DFT results

compound	space group	system	method	remark	volume [Å3/atom]	lab value
rhombohedral Zn3InAlO6	R3m	at a pressure of 2.5 GPa	PET-OMat-S (machine-learned potential)	-	12.2	-
orthorhombic Cd3S2Se	Imm2	-	GGA-PBEsol	-	25.8	-
cubic Ga3O4	Fd-3m	+0.8% [001] uniaxial strain	MACE-MPA-0 (machine-learned potential)	-	11.3	-
tetragonal AlIn2P2As	I-4m2	-	GGA-PBE	-	25.3	-
hexagonal CaMg2	P6_3/mmc	-	PET-OMat-S (machine-learned potential)	-	28.2	volume 28.74 Å³/atom (293 K, diffraction)
wurtzite zinc(II) selenide	-	-	r²SCAN	-	22.6	volume 22.39 Å³/atom (diffraction)
Hf5CN4	I4/mmm	-4.5% uniaxial strain along [110]	GGA-PBE	-	11.5	-
BaSrF2Cl2	Imma	-1% uniaxial strain along [010]	GGA-PBE	-	22.2	-
orthorhombic Mo3VS8	Pmm2	(010) plane strained biaxially by +1%	GFN1-xTB (tight binding)	doubtful: it relaxed to a cell whose proportions differ from the given one's by over 8%	17.5	-
trigonal PbZnSSe	P3m1	at a pressure of 6 GPa	WC	-	25.1	-
hexagonal Zn4InScO7	P6_3/mmc	-	GGA-PBE	-	12.9	-
Sr2FeP2O8	C2/m	-	PBE+U	-	15.0	-
InAlN2	P3m1	-1.5% uniaxial strain along [0001]	PBE+D3(BJ)	-	12.9	-
orthorhombic TlI (thallous iodide)	Cmcm	-	optB88-vdW	-	39.7	volume 38.86 Å³/atom (diffraction)
orthorhombic Hf2ZrNbO8	Pmm2	-	MACE-MPA-0 (machine-learned potential)	-	11.3	-
monoclinic Sb6C5Se5	Cm	-	LDA	-	21.0	-